Computed values

Formula & Space group & Case & experimental value & Theory & Remark & Result \\
\hline
trigonal W$_{3}$TaSe$_{7}$Te & P3m1 & - & - & rVV10 & - & calculated band gap 0.00 eV \\
cubic magnesium hexaboride & Pm$\bar{3}$m & - & - & PET-OMat-S (machine-learned potential) & - & volume 9.9 Å³ per atom \\
hexagonal BiCuCa & P6$_{3}$/mmc & - & - & SOGGA & - & volume 23.7 Å³ per atom \\
cubic Ir$_{7}$Cr & Fm$\bar{3}$m & - & - & DFT (PBEsol) & - & elastic constant C44 274.6 GPa; largest spin moment on one atom 1.804 μB; magnetocrystalline anisotropy (positive for an easy axis) 0.000 meV/atom; magnetocrystalline anisotropy per volume (positive for an easy axis) 0.000 MJ/m³; orbital moment of the most magnetic element 0.073 μB; Poisson's ratio (Hill average) 0.232 \\
nevskite (bismuth monoselenide) & P$\bar{3}$m1 & uniaxially strained by +0.75% along [1$\bar{1}$00] & - & vdW-DF3-opt1 & - & energy relative to the unstrained cell 0.111 meV/atom; uniaxial stress, positive in tension 0.329 GPa \\
cubic trinickel silicide & Pm$\bar{3}$m & - & - & SCAN & - & density of states within about 0.2 eV of the Fermi level 0.532 states/eV per atom; mean Fermi velocity 1.584 10⁵ m/s \\
tetragonal silicon dioxide & I$\bar{4}$2d & at p = 6 GPa & SiO2 (P3221) at ambient pressure: volume = 12.56 Å³/atom (298 K, diffraction) & HSE06 hybrid DFT & - & volume 12.6 Å³ per atom \\
tetragonal Pb$_{4}$MgSSe$_{4}$ & I4/m & at p = 1.5 GPa & - & r2SCAN meta-GGA & - & calculated smallest direct gap 1.278 eV \\
pyrite-type platinum diphosphide & Pa$\bar{3}$ & - & - & r2SCAN meta-GGA & - & formation energy -0.80 eV per atom \\
tetragonal TaAg$_{2}$LiSe$_{4}$ & I$\bar{4}$ & uniaxially strained by -4.5% along [100] & - & r2SCAN meta-GGA & - & energy relative to the unstrained cell 4.007 meV/atom; uniaxial stress, positive in tension -1.058 GPa \\
trigonal SnGe$_{4}$Si$_{7}$ & P3m1 & - & - & PET-MAD-S 1.6 (machine-learned potential) & - & volume 22.1 Å³ per atom \\
Hf5Ga2C3 & R-3m & - & - & MACE-MPA-0 (machine-learned potential) & - & volume 15.6 Å³ per atom \\
monoclinic FeKSe$_{2}$ & C2/c & (001) in-plane biaxial strain of +0.75% & - & r2SCAN meta-GGA & - & longest distance from K to its first shell of neighbours 3.608 Å; strain normal to the (001) plane -0.258 % \\
hexagonal InNi$_{2}$ & P6$_{3}$/mmc & - & - & optB88-vdW & - & density of states within about 0.2 eV of the Fermi level 0.677 states/eV per atom \\
tetragonal Pt$_{3}$Fe$_{2}$Mn$_{5}$ & P4/mmm & in the unit cell of Mn$_{5}$Fe$_{2}$Ni$_{3}$ & - & DFT (PBEsol) & - & mean distance to the nearest neighbour 2.417 Å; mean distance from the Pt site to its 14 nearest neighbours 2.664 Å \\
tetragonal Ir$_{3}$NbV$_{2}$ & P4/mmm & - & - & SevenNet-0 (machine-learned potential) & - & shear modulus (Hill average) 48.42 GPa; Young's modulus (Hill average) 136.6 GPa; elastic constant C11 310.9 GPa; elastic constant C12 243.2 GPa; elastic constant C13 232.4 GPa; elastic constant C33 273.7 GPa \\
Zr2TiS6 & P-31m & P-31m order with 33% unlike pairs & - & vdW-DF3-opt1 & doubtful: it includes the strain energy of another functional's geometry & energy relative to the P-31m order with 67% unlike pairs 3.345 meV/atom \\
CdPbSSe & R3m & - & - & DFT-LDA & - & hole mass (harmonic mean over directions) 0.396 m_e \\
Cu4SiGeTe6 & Cm & - & - & r2SCAN meta-GGA & - & shortest distance from Ge to its first shell of neighbours 2.604 Å; longest distance from Ge to its first shell of neighbours 2.739 Å \\
SrAg$_{2}$SiTe$_{3}$Se & P1 & - & - & HSE12 & - & calculated band gap 0.71 eV \\
cubic IrSi$_{2}$ & Fm$\bar{3}$m & - & - & DFT (PBEsol) & - & bulk modulus 196 GPa \\
Al5Ga2P6As & R3m & at 3 GPa & - & DFT (PBEsol) & - & hole mass (harmonic mean over directions) 0.378 m_e \\
orthorhombic CdZn$_{2}$S$_{3}$ & Cmc2$_{1}$ & - & - & DFT (PBEsol) & without LO-TO splitting & highest zone-center phonon 330 cm⁻¹ \\
rhombohedral SnSrF$_{6}$ & R$\bar{3}$m & - & - & DFT-LDA & doubtful: it includes the strain energy of another functional's geometry & formation energy -3.28 eV per atom \\
trigonal ZrSn$_{2}$S$_{3}$Te$_{3}$ & P3m1 & uniaxially strained by -0.8% along [11$\bar{2}$0] & - & r²SCAN+rVV10 & - & mean transverse strain 0.237 % \\
cubic Pt$_{6}$V$_{2}$B & Fm$\bar{3}$m & - & - & GAM & - & calculated band gap 0.00 eV \\
SrY2F8 & P4/mmm & - & - & vdW-DF-C09 & - & calculated smallest direct gap 6.816 eV \\
tetragonal Rh$_{3}$W & I4/mmm & - & - & HSEsol & - & bulk modulus 346 GPa \\
Mn2CoInN & P4/mmm & -2% biaxial strain in the (001) plane & - & HSE06 hybrid DFT & - & magnetic moment 1.52 μB per atom \\
tetragonal MnFe$_{6}$Ge & P4/mmm & - & - & PET-OMat-S (machine-learned potential) & - & lowest optical phonon at the zone centre (negative if imaginary) 123.0 cm⁻¹ \\
rhombohedral Sr$_{2}$AsCl & R$\bar{3}$m & - & - & SevenNet-l3i5 (machine-learned potential) & - & elastic constant C44 13.93 GPa; Poisson's ratio (Hill average) 0.313; longitudinal speed of sound in a polycrystal 3.634 km/s; transverse speed of sound in a polycrystal 1.895 km/s; elastic Debye temperature 199.1 K \\
SnS2 & R-3m & at 3 GPa & SnS2 (2H, P-3m1) at ambient pressure: band gap = 2.2 eV (indirect) & r2SCAN meta-GGA & - & calculated band gap 1.45 eV \\